Calculated properties

sodium lithium gold germanide (NaLiAu₂Ge₂) in Imm2, (100) biaxial strain, ε = +2.4% / DFT-r2SCAN / volume 19.3 Å³/atom
BaTi2Sb2S in P4/mmm, +1.6% uniaxial strain along [001] / DFT-PBE / net moment 0.27 μB/atom
lithium iron nitride (Li₃FeN₂) in Ibam, pressure: 12 GPa / RPBE / net moment 0.15 μB/atom
cadmium zinc scandium oxide (CdZnSc₄O₈) in F4̄3m / DFT-PBEsol (remark: without LO-TO splitting) / top optical phonon 648 cm-1
hafnium oxide (HfO₂) in P4₂/nmc, (001) biaxial strain, ε = +0.75% / DFT-PBEsol / calculated smallest direct gap 4.568 eV; vs observed: unstrained HfO2 (phase not stated): smallest direct gap = 5.9 eV
SnSiO₄ in Pmn2₁ / MACE-MPA-0 (machine-learned potential) / volume 10.2 Å³/atom
α-quartz SiO₂, -3% axial strain in the [11̄00] direction / DFT-PBEsol / volume 12.6 Å³/atom; vs observed: unstrained SiO2 (P3221): volume = 12.57 Å³/atom (diffraction)
aluminum arsenide (AlAs), +1.6% (110) biaxial strain, out-of-plane dimension fixed / GLLB-SC / calculated smallest direct gap 2.983 eV; vs observed: unstrained AlAs (zincblende, F-43m): smallest direct gap = 3.1 eV (low temperature)
GaIn₃Se₃S in P3m1, pressure: 2 GPa / r2SCAN+rVV10 (remark: without LO-TO splitting) / top optical phonon 291 cm-1
zincblende CdSe, -1.5% axial strain in the [001] direction / PET-OMat-S (machine-learned potential) / energy relative to the unstrained cell 0.469 meV/atom / uniaxial stress, positive in tension -0.344 GPa
GeInSb₃S₇ in P3m1 / rVV10 / lowest optical phonon at the zone centre (negative if imaginary) -29.93 cm⁻¹
CuSbPI in P3m1 / PBE+D3(BJ) / volume 23.2 Å³/atom
magnesium zinc oxide (MgZnO₂) in Cm / MACE-MPA-0 (machine-learned potential) / volume 12.3 Å³/atom
GeHf₃O₈ in Amm2 / DFT-PBE / volume 12.0 Å³/atom
cadmium zinc oxide (CdZn₅O₆) in Cm, +2.4% (100) biaxial strain, out-of-plane dimension fixed / AM05 / mean electron mass 0.12 m_e
Fe5CuSe6 in R-3, +1% biaxial strain in the (0001) plane / DFT-PBE / strain normal to the (0001) plane -0.452 %
InGaO3 in R3c, +3.6% shear strain between [1-100] and [11-20] / DFT-PBEsol / energy relative to the unstrained cell 3.719 meV/atom / shear stress 2.981 GPa
wurtzite-derived ZnSiN₂ / PET-MAD-S 1.6 (machine-learned potential) / volume 10.3 Å³/atom
indium antimonide (InSb) / HSE03 / calculated band gap 0.00 eV; vs observed: band gap = 0.17 eV (ZnS type, 298 K)
lithium chromium oxide (LiCr₇O₁₂) in Im3̄ / PBE+U / net moment 0.95 μB/atom
PbZnTe2 in P3m1 / DFT-HSE06 / calculated band gap 1.04 eV
barium cadmium fluoride (Ba₃CdF₈) in Pm / DFT-PBEsol / calculated band gap 4.69 eV
half-Heusler NiHfSi / PET-OMat-S (machine-learned potential) / volume 16.0 Å³/atom
tungsten oxide (WO₃) in P4/nmm / PET-MAD-S 1.6 (machine-learned potential) / volume 13.9 Å³/atom; vs observed: volume = 13.83 Å³/atom (diffraction)